Simulation summary

At the r2SCAN level, the (001) surface of MoPd12 in Im-3 (11.0 Å film) shows a mean distance to the nearest neighbour of 2.623 Å, a distance between the film's outermost nuclei of 9.893 Å and a shortest distance between two atoms of 2.551 Å.
According to PBEsol, an AlIrTa(101̄0) slab in P6̄2m (19.3 Å thick) has a density of states within about 0.2 eV of the Fermi level of 0.567 states/eV per atom.
According to r²SCAN+D3(BJ)-ATM, Ir₂Ca₃B in C2/c has a density of states within about 0.4 eV of the Fermi level of 0.434 states/eV per atom.
According to r2SCAN, Mn3IrRhSe8 in Cm (remark: not the ground state) has a density of states within about 0.4 eV of the Fermi level of 0.289 states/eV per atom, a spin polarisation near the Fermi level of 48.25 %, a largest spin moment on one atom of 4.471 μB and an energy of mixing from Mn3Rh2Se8 and Mn3Ir2Se8 in the C2/m structure of 0.043 meV/atom.
According to r²SCAN+rVV10, the (11-20) surface of SrNi2F6 in P-31m (5.2 Å film) has a magnetic moment of 0.44 μB per atom.
According to r2SCAN, W replacing Mo (site 1 of 2) in α-MoNiO₄ (doped with 25% tungsten) has a net spin moment of the cell of 8 μB and a largest spin moment on one atom of 1.667 μB.
At the PBEsol level, CoIn2 in Fddd shows a lattice constant a of 5.154 Å, a lattice constant b of 9.354 Å, a lattice constant c of 17.58 Å, a density of 9.046 g/cm³, a mean distance to the nearest neighbour of 2.648 Å and a shortest distance between two atoms of 2.638 Å. Experimentally, it has a = 5.282, b = 9.402, c = 17.846 Å (diffraction, on the paper's own axes) and a density of 8.68 g/cm³ (CuMg2 type).
At the PBEsol level, Cs₂Se in Fdd2 shows a calculated band gap of 1.90 eV.
At the HSE06 level, a neutral Mg-site vacancy in MgCa₄ in Cc (in the calcium-rich limit, using a cell of 30 atoms) (remark: doubtful: it includes the strain energy of another functional's geometry) shows a formation energy of 0.53 eV.
According to rVV10, Ga replacing Sn (site 2 of 2) in Sn₂CdPbSe₄ in Pm (1 in every 8 substituted) has a lattice constant a of 4.339 Å, a lattice constant b of 4.318 Å, a lattice constant c of 11.92 Å, a mean distance from the doped site to its 6 nearest neighbours of 3.017 Å and a change in volume per atom of -0.905 %.
According to optB88-vdW, Ir₂RuSi₂ in P3̄m1 has a density of states within about 0.4 eV of the Fermi level of 0.563 states/eV per atom.
At the MS-PBEl level, a neutral Y-on-Ga antisite defect (8-fold site) in Ga₃InPt₄Y₂ in P4̄m2 (30-atom host supercell) shows a density of states within about 0.4 eV of the Fermi level of 0.494 states/eV per atom.
According to r2SCAN, CaPd4In2Sn in R-3m has a density of states within about 0.4 eV of the Fermi level of 0.324 states/eV per atom.
At the PBEsol level, a neutral Sc-site vacancy in Hf₃Sc₂YN₆ in C2/m (36-atom host supercell) shows a density of states within about 0.4 eV of the Fermi level of 0.202 states/eV per atom.
According to SOGGA11, S replacing O (4-fold site) in ZnCu₂SiO₄ in C2/m (1 in every 16 substituted) (remark: doubtful: it includes the strain energy of another functional's geometry) has a substitution energy of 2.89 eV.
At the r2SCAN level, Ti3Co2 in P4/mmm shows a density of states within about 0.4 eV of the Fermi level of 0.790 states/eV per atom, a spin polarisation near the Fermi level of 35.05 % and a largest spin moment on one atom of 1.375 μB.
At the PBEsol level, a Sn₂Ti(010) slab in Fddd (4.8 Å thick) shows a density of states within about 0.2 eV of the Fermi level of 0.794 states/eV per atom.
At the r2SCAN level, AlB2-type MgB₂ shows a lattice constant a of 3.070 Å and a lattice constant c of 3.506 Å. Measurements on it find a = 3.082, c = 3.524 Å (polycrystal, from 99% crystalline boron).
At the PBEsol level, a two-dimensional crystal of Sn₂MoHfSe₈ shows a density of states within about 0.4 eV of the Fermi level of 0.463 states/eV per atom.
At the HISS level, a neutral S vacancy (next to 1 Sn and 2 Th) in Rb2ThSnS4 in P2/m (32-atom cell) shows a calculated widest gap near the Fermi level of 1.226 eV and a calculated gap between filled and empty levels of 1.226 eV.
At the r2SCAN level, a neutral Mg-on-Ni antisite defect in GaNi₂Mg₃ in Fd3̄m (24-atom host supercell) shows a density of states within about 0.4 eV of the Fermi level of 0.409 states/eV per atom.
At the PBEsol level, Mg4Ga2N in I41/amd shows a formation energy of -0.40 eV per atom.
At the r2SCAN level, Ra replacing La in a sheet of TlLaI (1 in every 8 substituted) (remark: doubtful: the moment doesn't fit the electron count, so bands are partly filled on this k-mesh) shows a calculated widest gap near the Fermi level of 0.429 eV and a calculated gap between filled and empty levels of 0.000 eV.
At the HSEsol level, an Al₂CuAu₆(010) slab in Fmmm (11.2 Å thick) shows a calculated band gap of 0.00 eV.
According to AM05, Co replacing Sn in alpha-SnS in Pnma (1 in every 16 substituted) has a net spin moment of the cell of 3 μB and a largest spin moment on one atom of 2.201 μB.
According to optB88-vdW, Al₅Ru₆W in Cmmm has a density of states within about 0.4 eV of the Fermi level of 0.541 states/eV per atom.
According to HSE12s, a Cu₂Pt(101̄0) slab in P3̄m1 (4.6 Å thick) (remark: doubtful) has a work function of 5.01 eV.
According to AM05, Re replacing Sn in SnS₂ in I4₁/amd (1 in every 8 substituted) has a net spin moment of the cell of 2.947 μB and a largest spin moment on one atom of 1.802 μB.
At the vdW-DF-cx level, Al replacing In in B2 InRh (1 in every 16 substituted) (remark: doubtful: it includes the strain energy of another functional's geometry) shows a substitution energy of -0.91 eV.
According to LDA, an Au₂BaSi(110) slab in I4₁/amd (5.6 Å thick) (remark: doubtful: it includes the strain energy of another functional's geometry) has a surface energy of 0.82 J/m².
At the HISS level, W replacing Sn (site 2 of 2) in Sn₂GeSiO₈ in Imm2 (1 in every 8 substituted) (remark: doubtful) shows a calculated widest gap near the Fermi level of 2.139 eV.
According to HSE12s, In₂AuAgTe₈ in P1̄ has a calculated band gap of 0.00 eV.